Lattice constant a: calculated and measured

A15 V3Au. Calculations give 4.87 Å with PBE, 4.808 Å with PBEsol and 4.84 Å with r²SCAN. Experiment gives 4.88 Å (A15) and 4.883 Å (A15).

TiNb3S6 (P6322). Calculations give 5.788 Å with r²SCAN and 5.714 Å with PBEsol. Measurements give 5.743 Å (single crystal, single-crystal X-ray diffraction).

Li2CaHfF8 (I-4). Calculations give 5.116 Å with HSE06. In the lab it is 5.106 Å (diffraction).

CaCd2As2 (P-3m1). Calculations give 4.378 Å with PBEsol, 4.452 Å with PBE and 4.412 Å with r²SCAN. In the lab it is 4.391 Å.

Zr3O (R-3c). Calculations give 5.659 Å with PBE, 5.657 Å with r²SCAN and 5.592 Å with PBEsol. Measurements give 5.63 Å (diffraction).

alpha-B (R-3m). Calculations give 4.9 Å with r²SCAN, 4.873 Å with PBEsol and 4.877 Å with HSE06. Experiment gives 4.91 Å (α-rhombohedral), 4.908 Å (α-rhombohedral, hexagonal cell) and 4.918 Å (diffraction).

Tl2S (R3). Calculations give 11.92 Å with LDA, 12.14 Å with PBEsol and 12.63 Å with PBE. Experiment gives 12.12 Å (X-ray diffraction), 12.2 Å (distorted anti-CdI2 type) and 12.15 Å (diffraction).

57R-SiC (R3m). Calculations give 3.081 Å with PBEsol and 3.095 Å with PBE. Experiment gives 3.073 Å (51R), 3.08 Å (51R) and 3.079 Å (51R(2)).

ZnS (P3m1). Calculations give 3.81 Å with r²SCAN. Experiment gives 3.82 Å (diffraction).

rhombohedral KAsF6 (R-3). Calculations give 7.597 Å with PBE. Measurements give 7.39 Å (single crystal, single-crystal XRD).

Zn2InAlO5 (P63/mmc). Calculations give 3.249 Å with r²SCAN and 3.258 Å with PBEsol. In the lab it is 3.295 Å ((1,2)-type).

K3P (P63/mmc). Calculations give 5.636 Å with PBEsol, 5.728 Å with PBE and 5.676 Å with r²SCAN. Experiment gives 5.691 Å (powder, X-ray diffraction).

Ruddlesden-Popper Sr2TiO4 (I4/mmm). Calculations give 3.921 Å with PBE, 3.876 Å with PBEsol and 3.892 Å with r²SCAN. Measurements give 3.884 Å (K2MgF4 type) and 3.876 Å (tetragonal layered perovskite, powder, from SrCO3 + TiO(OH)2, annealed 1100 C, X-ray diffraction).

ScV6Sn6 (P6/mmm). Calculations give 5.466 Å with PBE. Measurements give 5.473 Å (295 K, powder X-ray diffraction).

tetragonal Bi4Ti3O12. Calculations give 3.808 Å with r²SCAN+D3(BJ) and 3.817 Å with r²SCAN. Measurements give 3.866 Å (Aurivillius, I4/mmm).

L12 TiRh3. Calculations give 3.847 Å with PBE, 3.803 Å with PBE0 and 3.821 Å with r²SCAN. Measurements give 3.823 Å (AuCu3 type, alloys with 73 to 80 at.% Rh), 3.815 Å (77.5 to 80 at% Rh, annealed 600 to 1630 C) and 3.845 Å (AuCu3 type).